Computed values

ordered Sc₀.₂₅Al₀.₇₅N (Pm) / GLLB-SC / calculated E_gap 5.81 eV
Sn4Se5S3 (Cm) / r2SCAN+D3(BJ) (remark: doubtful) / hole effective mass (harmonic mean over directions) 0.671 m_e
β-CsSnI₃ / HSE06+D3(BJ) / calculated direct band gap 0.990 eV
NbSiC₂ (P6₃mc) / PET-OMat-S (machine-learned potential) / formation energy 0.13 eV/atom
WMo₃S₆Se₂ (Cm), +4.5% biaxial strain parallel to (100), zero out-of-plane strain / PBE (remark: doubtful: the gap is so narrow that the bands may be inverted) / hole effective mass (harmonic mean over directions) 0.685 m_e
Cd₂Sn₂S₃Te (Pmmm), under 1 GPa pressure / WC / density of states N(E) averaged over approximately E_F ± 0.2 eV 0.194 states/eV per atom
LuYAl₂O₆ (P4/mmm) / PBEsol / average electron effective mass 0.44 m_e
rock-salt ZnO (Fm-3m) / PBE+D3(BJ) / mean atomic volume 10.0 Å³ per atom [lab value: ZnO (P63mc): volume 11.90 Å³/atom (293 K, diffraction)]
Si₃Ge₂Sn (P3m1), +2.4% biaxial strain parallel to (101̄0), zero out-of-plane strain / PBE / calculated E_gap 0.00 eV
Hf₄CN₂ (I4/mmm) / LAK (remark: doubtful: it includes the strain energy of another functional's geometry) / formation energy -1.36 eV/atom
BaSrTi2O6 (P4/mmm), +0.5% uniaxial strain along [001] / PBEsol / average lateral strain -0.124 %
TaWSSe3 (P3m1), +1.5% biaxial strain in the (0001) plane / PBE+D3(BJ) / strain perpendicular to the (0001) plane -0.404 %